Calculated properties

Sc6ZrTiO2 (Cm) | HSE06 hybrid DFT | mean atomic volume 18.6 A^3/atom
Ba2UCoO6 (Fm-3m) | HSE06 hybrid DFT (remark: doubtful) | density of states N(E) averaged over approximately EF ± 0.2 eV 0.469 states/eV per atom | spin polarisation in the vicinity of the Fermi level -100 %
Pd2TeSeO6 (Cm), under uniaxial strain of +2% in the [010] direction, other dimensions fixed | rVV10 | average nearest-neighbour interatomic distance 1.885 angstrom | minimum first-shell coordination distance d_min of Se 1.740 angstrom | distance from selenium to the furthest atom in its first coordination sphere 1.881 angstrom
Ta3NbFe4Co4Ga4 (P-43m), at a pressure of 6 GPa | PET-OMat-S (machine-learned potential) | mean atomic volume 12.7 A^3/atom
SrPb2SnTe3S (Pm), +1% [100] uniaxial strain | r2SCAN meta-GGA | effective mass of electrons 0.35 m0
PbSn4O9 (C2) | r2SCAN meta-GGA | effective mass of electrons 1.41 m0
Pb2H2Cl4 (P21/c) | r2SCAN meta-GGA (remark: doubtful: it includes the strain energy of another functional's geometry) | E_f -0.66 eV/atom
Mo2O2ICl7 (P1), under biaxial strain of -0.75% in the (100) plane | rev-vdW-DF2 (remark: doubtful) | hole effective mass mh* harmonically averaged over directions 2.023 m0
Ge4SnSTe4 (R-3m), at 0.5 GPa | PET-OMAD-S (machine-learned potential) | mean atomic volume 24.9 A^3/atom
Sb2InSn (P4/mmm), under biaxial strain of -3% in the (001) plane | optB88-vdW | mean in-plane stress σ∥ (positive = tensile) -4.330 GPa
ZrWCrC (P-6m2) | TPSS | calculated E_gap 0.00 eV
CrAl5 (P-62m) | SevenNet-0 (machine-learned potential) | mean atomic volume 15.0 A^3/atom
Zr2Ti3Cr (R-3m) | OFR2 (remark: doubtful: it includes the strain energy of another functional's geometry) | E_f 0.05 eV/atom
Ca2AuC (Cmcm) | r2SCAN meta-GGA | density of states N(E) averaged over approximately EF ± 0.2 eV 0.609 states/eV per atom
AuAg4CuSn4 (Pm), ε_biax = +2% in the (001) plane, all other strains zero | MACE-MPA-0 (machine-learned potential) | total energy per atom referenced to zero strain 6.184 meV atom⁻¹ | mean in-plane stress σ∥ (positive = tensile) 2.131 GPa
Sn4Pb2STe5 (P3m1), +1.5% [11-20] uniaxial strain | r2SCAN meta-GGA | mean atomic volume 32.6 A^3/atom
CdCrSi4O10 (P4/ncc) | HSE06 hybrid DFT | calculated E_gap 3.70 eV
SrMn2N3 (Cmcm) | DFT-LDA (remark: doubtful: it includes the strain energy of another functional's geometry) | E_f -1.01 eV/atom
TiSiP (P4/nmm), under uniaxial strain of +1.5% in the [110] direction, other dimensions fixed | DFT (PBEsol) | density of states N(E) averaged over approximately EF ± 0.2 eV 0.362 states/eV per atom | total energy per atom referenced to zero strain 3.338 meV atom⁻¹ | tension-positive uniaxial stress 5.049 GPa
VPtSe2Te2 (P-3m1), on the lattice of TaPtSe2Te2 | vdW-DF-cx | density of states N(E) averaged over approximately EF ± 0.2 eV 0.503 states/eV per atom | spin polarisation in the vicinity of the Fermi level 54.53 % | largest on-site spin moment 1.216 μB
RbAlP (C2/m), +0.8% [010] uniaxial strain | DD-r2SCANH | calculated Eg^dir 1.834 eV
HfZrPdS6 (P1), under biaxial strain of -1% in the (010) plane | HSE06+D3 | lattice parameter along the a axis 3.391 angstrom | length of lattice vector b 6.086 angstrom | c-axis lattice parameter 9.788 angstrom | density 5.011 g/cm3 | average nearest-neighbour interatomic distance 2.314 angstrom | minimum first-shell coordination distance d_min of Pd 2.322 angstrom
Hf4TiW (Amm2) | HSE06 hybrid DFT (remark: doubtful: it includes the strain energy of another functional's geometry) | E_f 0.16 eV/atom
CdMnAu2 (Fm-3m) | r2SCAN meta-GGA | lowest ω_opt(Γ) (< 0 if imaginary) 76.66 cm^-1
In2Al2AsSb3 (Fmm2) | PET-OMat-S (machine-learned potential) | elastic-constant Debye temperature TD 238.0 K
NbAs (Pnma), in the MoAs lattice | HSE12 | calculated E_gap 0.00 eV; vs measured: unstrained NbAs (I41md): band gap 0 eV (a metal, no gap)
Sn3Cd3Se5Te (P3m1) | DFT (PBEsol) | mean atomic volume 24.9 A^3/atom
BaAg2CuF8 (I-4), at a pressure of 15 GPa | r2SCAN meta-GGA (remark: doubtful: two programs disagree under PBEsol) | minimum first-shell coordination distance d_min of F 1.883 angstrom | distance from fluorine to the furthest atom in its first coordination sphere 1.921 angstrom
Hf2Zr3N4 (P-3m1) | r2SCAN-L | calculated E_gap 0.00 eV
NaIn2I3 (Immm) | SevenNet-0 (machine-learned potential) | K0 13 GPa
Ta3VCrN5 (R3m) | PET-OMat-S (machine-learned potential) | shear modulus (VRH average) 84.57 GPa | isotropic Young's modulus in the Voigt–Reuss–Hill (VRH) scheme 229.1 GPa | elastic stiffness coefficient c11 382.8 GPa | elastic stiffness coefficient c12 211.9 GPa | elastic stiffness coefficient c13 211.1 GPa | elastic stiffness coefficient c33 337.3 GPa
CsIn3 (I-4m2) | HSE06 hybrid DFT | calculated Eg^dir 0.398 eV